Simulation summary

Compound & Space group & Case & Theory & Remark & Result & expt. \\
\hline
cubic perovskite strontium tin oxide & - & - & GGA-PBE & - & B$_0$ 142 GPa & - \\
tetragonal silver(I) perrhenate & I4$_1$/a, tetragonal & +2.4% equibiaxial strain in (100) & r²SCAN & - & effective mass of electrons 1.13 mₑ & - \\
molybdic anhydride & - & 2D sheet & TPSS & - & theoretical lowest direct band-gap energy E$_{dir}$ 2.635 eV & - \\
WSTe & - & sheet & GGA-PBE & - & theoretical bandgap energy 1.2 eV & - \\
TiNbO4 & Cmmm & - & GGA-PBEsol & - & unit-cell parameter a 6.623 Å; lattice constant b 6.760 Å; c-axis lattice parameter 2.954 Å; density 5.142 g/cm^3; mean NN distance 1.982 Å; distance from titanium to the closest atom in its first coordination shell 1.968 Å & - \\
monoclinic TaTiSi$_2$ & P2$_1$/m, monoclinic & in the unit cell of HfTiSi$_2$ & GGA-PBE & - & near-Fermi-level density of states (DOS, window half-width ≈ 0.2 eV) 0.579 states/eV per atom & - \\
L12 MnPt$_3$ & Pm-3m, cubic & - & revPBE & - & c$_{12}$ 158.8 GPa; c$_{44}$ 103.7 GPa; maximum site-projected spin moment 3.996 μB; ν$_H$ 0.320; longitudinal acoustic velocity (polycrystalline average) 4.185 km s⁻¹; polycrystalline transverse sound velocity 2.155 km s⁻¹ & ordered moment 3.6 μB (Cu3Au type, for Mn, 77 K, atomically ordered) \\
orthorhombic titanium(IV) oxide & Pnma, orthorhombic & - & GGA-PBE & - & unit-cell parameter a 5.983 Å; lattice constant b 3.772 Å; c-axis lattice parameter 9.064 Å; density 2.593 g/cm^3; mean NN distance 1.843 Å; closest interatomic contact involving titanium 1.788 Å & TiO2 (rutile, P42/mnm): density 4.25 g/cm³ (synthetic) \\
RbLiTa2O6 & R32 & - & HSE06@PBE & - & theoretical lowest direct band-gap energy E$_{dir}$ 4.150 eV & - \\
fcc copper & - & - & SevenNet-0 (machine-learned potential) & - & B$_0$ 143 GPa & bulk modulus 131 GPa \\
hexagonal boron nitride & P6$_3$/mmc, hexagonal & starting model isostructural with NiAs & LDA (VWN) & doubtful: it includes the strain energy of another functional's geometry & ΔE (vs. P-6m2 phase) 1681 meV/atom & - \\
CuAu-ordered Ga2AsSb & P-4m2 & - & GGA-PBEsol & - & cell volume per atom 26 Å³ per atom & - \\
tetragonal MoGeSi & I4mm, tetragonal & uniaxial ε_[110] = +4.5%, ε$_⊥$ = 0 & GGA-PBE & - & mean NN distance 2.633 Å; distance from molybdenum to the closest atom in its first coordination shell 2.643 Å; longest Mo bond length in the first coordination shell 2.777 Å & - \\
1T-hafnium(IV) selenide & - & - & GW (G₀W₀@PBE) & - & theoretical bandgap energy 1.3 eV & band gap 1.1 eV \\
orthorhombic AgPAsI & Pmm2, orthorhombic & - & r2SCAN+rVV10 & - & near-Fermi-level density of states (DOS, window half-width ≈ 0.2 eV) 0.351 states/eV per atom; average band velocity magnitude at E$_F$ 7.465 10⁵ m/s & - \\
trigonal WSSe & P-3m1, trigonal & - & PBE+D3(BJ) & - & theoretical bandgap energy 0.8 eV & WSSe (P3m1): optical gap 1.89 eV (film, 1 layer, 4 K, reflectance contrast and photoluminescence) \\
orthorhombic Pt$_3$In$_3$Sn$_2$ & Pmm2, orthorhombic & +1% equibiaxial strain in (100) & GGA-PBE & doubtful: the k-mesh, or the interpolation on it, may be too coarse & longest In bond length in the first coordination shell 3.228 Å; strain perpendicular to the (100) plane -0.830 % & - \\
tetragonal ZrPCl & P-4m2, tetragonal & at 2 gigapascals & DFT-LDA & doubtful: the gap is so narrow that the bands may be inverted & orientationally averaged effective hole mass (harmonic average) 0.871 mₑ & - \\
monoclinic SiGe$_5$N$_8$ & Pm, monoclinic & uniaxial strain ε = +1.5% along [001] & r2SCAN+D3(BJ)-ATM & - & theoretical lowest direct band-gap energy E$_{dir}$ 3.034 eV & - \\
hexagonal LiMg$_7$ & P-6m2, hexagonal & - & GGA-PBEsol & - & lowest zone-center optical phonon frequency (negative if imaginary) 101.7 cm^-1 & - \\
monoclinic GaAl$_2$N$_2$Sb & P2$_1$, monoclinic & - & PET-OMat-S (machine-learned potential) & - & lowest zone-center optical phonon frequency (negative if imaginary) 96.86 cm^-1 & - \\
tetragonal TiSnS$_4$ & I-4, tetragonal & uniaxial ε_[001] = +3%, ε$_⊥$ = 0 & HSE03 & - & theoretical lowest direct band-gap energy E$_{dir}$ 1.907 eV & - \\
ZrMoS$_4$ & - & 2D sheet, +0.5% in-plane biaxial strain & GGA-PBEsol & - & electron work function 6.1 eV & - \\
hexagonal Ta$_2$Nb$_3$N$_5$ & P-6m2, hexagonal & -0.75% equibiaxial strain in (0001) & PET-OMat-S (machine-learned potential) & without LO-TO splitting & highest phonon wavenumber at q = 0 (without LO–TO splitting) 655 cm^-1 & - \\
tetragonal hafnium zirconate & P-4m2, tetragonal & - & vdW-DF & - & lowest zone-center optical phonon frequency (negative if imaginary) 36.18 cm^-1 & - \\
V2WTa & Fm-3m & - & GGA-PBEsol & - & density 13.19 g/cm^3; mean NN distance 2.672 Å; unit-cell parameter a 6.171 Å; mean distance d$_{avg}$ of the 8 nearest atoms from the Ta site 2.672 Å & - \\
BiSbSTe$_2$ & - & 2D sheet & GGA-PBE & - & theoretical lowest direct band-gap energy E$_{dir}$ 1.000 eV & - \\
tetragonal BaSrNb$_2$O$_6$ & P4/mmm, tetragonal & at 20 gigapascals & r²SCAN & - & unit-cell parameter a 3.951 Å; c-axis lattice parameter 7.897 Å; density 6.824 g/cm^3; mean NN distance 2.130 Å; distance from niobium to the closest atom in its first coordination shell 1.951 Å; longest Nb bond length in the first coordination shell 1.998 Å & - \\
monoclinic TaNbAsP & Cm, monoclinic & - & GGA-PBE & - & cell volume per atom 17 Å³ per atom & - \\
WMo3S8 & Cm & +0.5% uniaxial strain along [001] & PBE+D3(BJ) & - & cell volume per atom 17 Å³ per atom & - \\
tetragonal Li$_8$MgMn$_3$Ir$_4$ & P-42m, tetragonal & - & GGA-PBE & - & net spin moment 0.2 μ_B/atom & - \\
Ca4BiAs & I4mm & at 0.5 GPa & GGA-PBE & - & lowest zone-center optical phonon frequency (negative if imaginary) 67.82 cm^-1 & - \\